crystal & space group & system & experiment & method & remark & result \\
\hline
Na$_{2}$BiSbO$_{6}$ & #146 & -1% biaxial strain in the (0001) plane & - & DFT (PBE) & - & mean electron mass 0.43 electron masses \\
W$_{2}$AlN$_{3}$ & #71 & at 16 GPa & - & DFT (PBEsol) & - & volume 9.0 Å³ per atom \\
Mg$_{4}$As$_{2}$Se & #187 & - & - & rVV10 & - & hole mass (harmonic mean over directions) 0.462 m_e \\
Ni3Pd & P-3m1 & - & - & EAM (force field) & without LO-TO splitting & top optical phonon 302 cm⁻¹ \\
LaSb$_{5}$O$_{12}$ & #166 & -2.4% biaxial strain in the (0001) plane & unstrained LaSb5O12 (R-3m): volume = 13.96 Å³/atom (293 K, diffraction) & CHGNet 0.3.0+D3(BJ) (machine-learned potential) & - & volume 13.6 Å³ per atom \\
Li$_{2}$Sn$_{2}$O$_{5}$ & #37 & +0.5% uniaxial strain along [010] & - & DFT (PBEsol) & - & hole mass (harmonic mean over directions) 3.354 m_e; energy relative to the unstrained cell 0.075 meV/atom; uniaxial stress, positive in tension 0.322 GPa \\
TiVO4 & P21/m & - & - & MACE-MPA-0+D3(BJ) (machine-learned potential) & - & bulk modulus 63 GPa \\
cubic BaZrO$_{3}$ & - & - & volume = 14.73 Å³/atom (diffraction) & DFT (PBEsol) & - & volume 14.9 Å³ per atom \\
ordered Ge$_{0.75}$Si$_{0.25}$O$_{2}$ & #12 & -0.8% uniaxial strain along [001] & - & DFT (PBEsol) & - & volume 9.1 Å³ per atom \\
Mn & #225 & started as Fmmm & Mn (I-43m): volume = 12.21 Å³/atom (298 K, diffraction) & DFT (PBE) & - & volume 10.7 Å³ per atom \\
ordered In$_{0.5}$Ga$_{0.5}$Sb & #156 & +1% biaxial strain in the (0001) plane & - & CHGNet 0.3.0 (machine-learned potential) & - & volume 33.4 Å³ per atom \\
TiRuIrAl & #99 & +1.5% uniaxial strain along [001] & - & PET-MAD-S 1.6 (machine-learned potential) & - & volume 14.2 Å³ per atom \\
In2CO & R-3m & - & - & DFT (PBE) & - & lattice constant a 3.428 Å; lattice constant c 16.53 Å; density 7.631 g/cm³; mean distance to the nearest neighbour 2.381 Å; shortest distance from O to its first shell of neighbours 2.476 Å; longest distance from O to its first shell of neighbours 2.476 Å \\
KO & #189 & - & - & DFT (PBEsol) & - & static permittivity 6.9 \\
Nb2C & R-3m & - & - & PET-OMat-S (machine-learned potential) & - & volume 14.4 Å³ per atom \\
LaAsTe & Pnma & +1.2% biaxial strain in the (001) plane & - & DFT (r2SCAN) & - & energy relative to the unstrained cell 3.077 meV/atom; mean in-plane stress, positive in tension 1.433 GPa \\
HgBe$_{3}$S$_{2}$Se$_{2}$ & #25 & -1% biaxial strain in the (010) plane & - & HSE06@PBE & - & theoretical band gap 2.35 eV \\
BaSrZr$_{2}$O$_{6}$ & #25 & - & - & DFT (PBEsol) & - & theoretical smallest direct gap 3.486 eV \\
cubic perovskite SrCoO3 & Pm-3m & -2.4% biaxial strain in the (001) plane & unstrained SrCoO3 (Pm-3m): volume = 11.23 Å³/atom (diffraction) & PET-OMat-S (machine-learned potential) & - & volume 11.3 Å³ per atom \\
ordered Hg$_{0.25}$Zn$_{0.75}$S & #156 & - & - & DFT (PBE) & - & lattice constant a 3.928 Å; lattice constant c 13.03 Å; density 5.009 g/cm³; mean distance to the nearest neighbour 2.382 Å \\
InGa$_{2}$BSb$_{4}$ & #156 & - & - & DFT-LDA & - & volume 26.5 Å³ per atom \\
InAl$_{2}$As$_{3}$ & #156 & - & - & GW (G0W0 from PBE) & - & theoretical smallest direct gap 1.339 eV \\
Fe3Rh3AsP2 & Pm & +1.5% uniaxial strain along [010] & - & MACE-MPA-0 (machine-learned potential) & - & energy relative to the unstrained cell 1.060 meV/atom; uniaxial stress, positive in tension 1.785 GPa \\
zinc-blende PbTe & F-43m & - & - & GFN1-xTB (tight binding) & - & energy relative to the rocksalt structure 266.1 meV/atom \\
LaNiGa$_{2}$ & #65 & at 6 GPa & - & DFT (r2SCAN) & - & longest distance from La to its first shell of neighbours 3.304 Å; change in volume -5.686 % \\
Mg3CdO4 & Pm-3m & - & - & DFT (PBEsol) & - & theoretical band gap 1.06 eV \\
IrCu & R-3m & - & - & SevenNet-l3i5 (machine-learned potential) & - & bulk modulus 244 GPa \\
HfO2 & Pca21 & -0.8% uniaxial strain along [010] & unstrained HfO2 (P21/c): volume = 11.53 Å³/atom (diffraction) & DFT (PBEsol) & - & volume 10.8 Å³ per atom \\
A-La$_{2}$O$_{3}$ & - & +2% uniaxial strain along [1-100] & - & DFT (PBEsol) & doubtful & mean electron mass 1.41 electron masses \\
anatase-type ZrO$_{2}$ & - & -1% biaxial strain in the (001) plane & unstrained ZrO2 (monoclinic, P21/c): smallest direct gap = 5.3 eV (electron energy loss spectroscopy) & GW (G0W0 from PBE) & - & theoretical smallest direct gap 6.008 eV \\
In$_{3}$AlP$_{2}$As$_{2}$ & #8 & - & - & WC & - & theoretical band gap 0.52 eV \\
Co3Sn2Se2 & R-3m & on the lattice of Co3Sn2S2 & - & DFT (PBEsol) & - & mean distance to the nearest neighbour 2.340 Å; mean distance from the Se site to its 3 nearest neighbours 2.218 Å \\